First-principles data

Task: estimate the G0W0@r2SCAN result for TeSe2 in #5 (start: r²SCAN).
Answer: min. E_g^dir (G0W0, r2SCAN start) 0.74 eV and E_g,dir − E_g (G0W0 on r2SCAN) 0.03 eV

Q: What does G0W0@r2SCAN give for Ba3Pb5S8 in R3m (start: r²SCAN)?
A: The min. E_g^dir (G0W0, r2SCAN start) is 2.27 eV and the E_g,dir − E_g (G0W0 on r2SCAN) is 0.00 eV.

Q: What does G0W0@r2SCAN give for LuBi2O4Br in #123 (start: r²SCAN)?
A: The min. E_g^dir (G0W0, r2SCAN start) is 3.13 eV and the E_g,dir − E_g (G0W0 on r2SCAN) is 0.33 eV.

Q: What does G0W0@r2SCAN give for O3-NaRhO2 in #166?
A: The min. E_g^dir (G0W0, r2SCAN start) is 3.08 eV and the E_g,dir − E_g (G0W0 on r2SCAN) is 0.10 eV.
As measured, it has a band gap of 1.8 eV (298 K, UV-vis diffuse reflectance).

Task: estimate the G0W0@r2SCAN result for ice XI (water).
Answer: min. E_g^dir (G0W0, r2SCAN start) 10.13 eV and E_g,dir − E_g (G0W0 on r2SCAN) 0.18 eV
In experiments on H2O (ice, P63/mmc), the optical gap is 7.4 eV (ultraviolet absorption edge).

Q: What does G0W0@r2SCAN give for NaI3Br3 in #1 (start: r²SCAN)?
A: The min. E_g^dir (G0W0, r2SCAN start) is 2.60 eV and the E_g,dir − E_g (G0W0 on r2SCAN) is 0.00 eV.

Task: estimate the G0W0@r2SCAN result for thallium chlorate in #160 (start: r²SCAN).
Answer: min. E_g^dir (G0W0, r2SCAN start) 7.03 eV and E_g,dir − E_g (G0W0 on r2SCAN) 0.02 eV

Task: estimate the G0W0@r2SCAN result for HZO in #2.
Answer: min. E_g^dir (G0W0, r2SCAN start) 5.87 eV and E_g,dir − E_g (G0W0 on r2SCAN) 0.06 eV